First-principles data

Task: estimate the PET-OMat-S (machine-learned potential) result for Be3MgSeTe3 [R3m] (-2.4% uniaxial strain along [0001], other dimensions held).
Answer: frequency of the lowest Γ-point optical mode (negative values denote imaginary frequencies) 34.39 1/cm

Q: What does MACE-MPA-0 (machine-learned potential) give for BaIr2Cu [R3m, rhombohedral]?
A: The E_form is -0.1 eV per atom.

Task: estimate the DFT-HSE06 result for Mn5SSe3Te [R3m, rhombohedral] (remark: not the ground state).
Answer: largest on-site spin moment 4.622 Bohr magnetons

Task: estimate the Stillinger-Weber (force field) result for ordered CdS0.5Te0.5 [P-4m2, tetragonal] (+2.4% axial strain in the [100] direction).
Answer: volume per atom 29 Å³ per atom

Q: What does WC give for Cs2Li2SSe [P4mm, tetragonal]?
A: The volume per atom is 27 Å³ per atom.

Q: What does MS-PBEl give for Cs2SnCl4Br2 [I4/mmm, tetragonal]?
A: The E_form is -1.5 eV per atom.

Task: estimate the DFT-r2SCAN result for SiGe5 [Imm2].
Answer: E_form 0.0 eV per atom

Task: estimate the DFT-r2SCAN result for K2AgIrCl6 [P-3m1, trigonal].
Answer: orientationally averaged effective hole mass (harmonic average) 1.926 m_e

Task: estimate the DFT-r2SCAN result for monoclinic Bi2O3.
Answer: d_min(Bi–first shell) 2.125 Å and first-shell Bi bond distance (max.) 2.815 Å

Q: What does DFT-r2SCAN give for SrCaIn4O8 [F-43m, cubic]?
A: The density ρ is 5.758 g/cm³, the average nearest-neighbor distance is 2.212 Å, the lattice constant a is 9.378 Å and the average of the 6 shortest interatomic distances from the In site is 2.204 Å.

Task: estimate the DFT-PBEsol result for CsKNaLiTe2 [Pmm2, orthorhombic].
Answer: highest zone-center phonon frequency of the computed cell 258.6 1/cm and energy relative to the composition-weighted average of CsKNa2Te2 and CsKLi2Te2 in their P4mm forms 20.31 meV per atom

Q: What does r²SCAN+D3(BJ)-ATM give for WTiZrSnS8 [P-1, triclinic]?
A: The E_form is -1.1 eV per atom.

Q: What does DFT-PBEsol give for PdCo3GeSi3 [R3, rhombohedral]?
A: The volume per atom is 12 Å³ per atom.

Task: estimate the r²SCAN-L result for HfTaGa [Ima2, orthorhombic].
Answer: volume per atom 18 Å³ per atom

Task: estimate the HISS result for LaAlSeS [Pm, monoclinic] (ε_biax = +1.6% in the (001) plane) (remark: without LO-TO splitting).
Answer: ω_max(Γ) 340 1/cm

Q: What does vdW-DF3-opt2 give for Au5Pt3 [P4/mmm, tetragonal]?
A: The volume per atom is 17 Å³ per atom.

Q: What does PET-OMat-S+D3(BJ) (machine-learned potential) give for beta-GaSe (+1.5% [1-100] uniaxial strain, lateral dimensions fixed) (remark: without LO-TO splitting)?
A: The ω_max(Γ) is 296 1/cm.
In the lab, unstrained GaSe (hexagonal layered (beta), P63/mmc) shows a highest zone-centre phonon of 306.4 cm⁻¹ (single crystal, Raman scattering).

Q: What does PET-MAD-S 1.6 (machine-learned potential) give for Pb4GeSn3 [Amm2] (-1.6% biaxial strain in the (010) plane)?
A: The frequency of the lowest Γ-point optical mode (negative values denote imaginary frequencies) is 18.85 1/cm.

Task: estimate the DFT (LDA) result for Ba2AuP [Fm-3m, cubic] (remark: without LO-TO splitting).
Answer: ω_max(Γ) 153 1/cm

Task: estimate the DFT-HSE06 result for MgHg2Te3 [Imm2, orthorhombic] (pressure: 6 GPa).
Answer: frequency of the lowest Γ-point optical mode (negative values denote imaginary frequencies) 14.36 1/cm

Task: estimate the DFT-PBEsol result for RbLi2BiBr3Cl3 [P1, triclinic].
Answer: average electron effective mass 0.88 m_e

Task: estimate the DD-RSH-CAM result for MgTa2O6 [P42/mnm] (+1.6% uniaxial strain along [110]).
Answer: calculated energy gap 5.5 eV
Experiment gives MgTa2O6 (P42/mnm) an optical gap of 4.28 eV (at an unstated temperature, from the absorption edge in transmission, on a single crystal).

Q: What does SevenNet-0 (machine-learned potential) give for Ta2O5 [Cmmm, orthorhombic] (remark: without LO-TO splitting)?
A: The ω_max(Γ) is 814 1/cm.

Task: estimate the PET-OMat-S (machine-learned potential) result for Hf4Ga3Si5 [Cm, monoclinic].
Answer: modulus of rigidity (Hill average) 81.47 GPa, modulus of elasticity (Hill average) 198.9 GPa, Hill-averaged Poisson ratio 0.221, speed of sound (longitudinal, polycrystalline) 5.126 km s⁻¹, polycrystalline transverse sound velocity 3.068 km s⁻¹ and Debye temperature derived from elastic moduli 393.1 K

Q: What does DFT-HSE06 give for CdSn2As2 [R-3m, rhombohedral] (remark: doubtful: it includes the strain energy of another functional's geometry)?
A: The E_form is -0.1 eV per atom.

Q: What does PET-OMat-S (machine-learned potential) give for LaAu5 [P6/mmm, hexagonal] (remark: without LO-TO splitting)?
A: The ω_max(Γ) is 181 1/cm.

Task: estimate the LAK result for PbSi2Ge3 [P3m1, trigonal].
Answer: density of electronic states g(E) within roughly 0.4 eV on either side of the Fermi level 0.173 states/eV per atom

Q: What does DFT-r2SCAN give for ordered Ta0.5Nb1.5Au [Amm2, orthorhombic] (fixed TaMo3Au2 cell)?
A: The density of electronic states g(E) within roughly 0.2 eV on either side of the Fermi level is 0.524 states/eV per atom.

Task: estimate the r²SCAN+D3(BJ)-ATM result for CsClF6 [R-3, rhombohedral] (ε_biax = +1.6% in the (0001) plane) (remark: without LO-TO splitting).
Answer: ω_max(Γ) 579 1/cm

Q: What does DD-PBE0 give for InGa2P3 [P3m1, trigonal] (ε_biax = +0.8% in the (0001) plane)?
A: The calculated direct gap E_g,dir is 1.441 eV.

Q: What does rVV10 give for SnVS4 [R3m]?
A: The E_form is -0.5 eV per atom.

Task: estimate the DFT-HSE06 result for La3P2Se [Immm, orthorhombic].
Answer: calculated energy gap 0.0 eV